| compound | space group | system | method | atomic volume [Å³/atom] | measured |
|---|---|---|---|---|---|
| C3H20N4O10 | Fmm2 | at 4 GPa | HSE06+D3(BJ) | 7 | C3H20N4O10 (Fmm2) at ambient pressure: volume = 8.10 Å³/atom (diffraction) |